First-principles data

According to SevenNet-0 (machine-learned potential), Nb₂LiNaO₆ in #146 (+3% strain along [0001], no Poisson relaxation) has an energy relative to the unstrained structure of 5.379 meV/atom and a uniaxial stress (tension positive) of 4.659 GPa. At the r²SCAN level, Pd₃CoGe₂Si₂ in #6 (at a pressure of 6 GPa) shows a mean atomic volume of 14.1 A^3/atom. At the Stillinger-Weber (force field) level, a nanosheet of Mo₄S₆TeSe (in-plane strain: +1.5%, biaxial) shows an energy relative to the unstrained structure of 4.879 meV/atom and a mean normal membrane stress (tension positive) of 1.690 N/m. According to HSE06, a nanosheet of PtS₂ (in-plane strain: +4%, biaxial) has an electron affinity χ of 4.57 eV. At the optB88-vdW level, NiPtRu₂ in #10 shows a ΔHf of 0.11 eV/atom. At the HSEsol level, ZnCd5Te6 in P31m (-1% biaxial strain in the (0001) plane) shows a theoretical energy gap of 1.43 eV. According to GW (G₀W₀@PBE), ordered Sn₀.₅Ge₀.₅O₂ in #119 (+1.2% uniaxial strain parallel to [001]) has a theoretical smallest direct gap of 2.986 eV. At the PBEsol level, WSiC₂ in #160 (+2.25% strain along [0001], no Poisson relaxation) shows a nearest-neighbor distance averaged over all atoms of 1.944 Å, a min. W–1NN distance of 2.034 Å and a maximum first-shell bond length around tungsten of 2.164 Å. At the LDA level, ordered InSb₀.₂₅As₀.₇₅ in #156 shows a ΔHf of -0.16 eV/atom. At the PBEsol+D3 level, CuAu-ordered Al₀.₅Ga₀.₅As shows a theoretical smallest direct gap of 1.147 eV. At the PET-OMat-S (machine-learned potential) level, AlFe₃H in #221 shows a modulus of rigidity (Hill average) of 76.20 GPa, a polycrystalline Young's modulus (Hill) of 195.9 GPa, an elastic modulus C11 of 219.5 GPa, an elastic modulus C12 of 118.3 GPa and an elastic modulus C44 of 100.2 GPa. At the PBE level, AlSc₂N₃ in #146 shows a static dielectric constant κ of 16.7. According to MACE-MPA-0 (machine-learned potential), Li3Ga in Fm-3m (on the lattice of Li3Ag) has an incompressibility of 19 GPa. At the PBE level, ordered Sn₀.₇₅Si₀.₂₅C in #215 (+1% biaxial (001) strain at constant perpendicular cell length) shows a harmonic average of the effective mass of holes over crystal directions of 0.503 mₑ. According to LDA, ordered HgS₀.₂₅Te₀.₇₅ in #25 (remark: doubtful: it includes the strain energy of another functional's geometry) has a ΔHf of -0.12 eV/atom. At the PBEsol level, BiNbLi₂O₆ in #148 (-3% biaxial (112̄0) strain at constant perpendicular cell length) shows a nearest-neighbor distance averaged over all atoms of 1.905 Å, a min. O–1NN distance of 1.874 Å and a maximum first-shell bond length around oxygen of 2.082 Å. At the GFN1-xTB (tight binding) level, GeSi₂N₄ in #6 (-0.8% uniaxial strain parallel to [001]) shows a mean atomic volume of 11.8 A^3/atom. According to BLYP, K2Te3 in Pnma (+2.4% shear strain between [010] and [001]) has a theoretical smallest direct gap of 0.895 eV. At the PET-OMAD-S+D3(BJ) (machine-learned potential) level, GaIn₂P₃ in #44 shows a mean atomic volume of 22.9 A^3/atom. At the vdW-DF level, Ga2NI in P-6m2 shows a N(E) within ~0.2 eV of EF of 0.206 states/eV per atom. According to PBEsol, BaSnNb2O6 in P4/mmm (-1% biaxial strain in the (001) plane) has a N(E) within ~0.2 eV of EF of 0.305 states/eV per atom and an average in-plane stress (tensile positive) of -4.263 GPa. At the PET-OMat-S (machine-learned potential) level, SiGe in P-3m1 (+1.2% biaxial strain in the (0001) plane) (remark: without LO-TO splitting) shows an ω_max(Γ) of 463 cm-1. Measurements on Si0.5Ge0.5 (diamond-type random alloy, Fd-3m) find a highest zone-centre phonon of 490 cm⁻¹ (film, 300 K, Raman scattering). At the HSE06 level, a nanosheet of SrGeO₂ shows an ionization energy of 3.90 eV. According to LDA, Sr₄GeBr₄ in #215 has a mean atomic volume of 38.1 A^3/atom.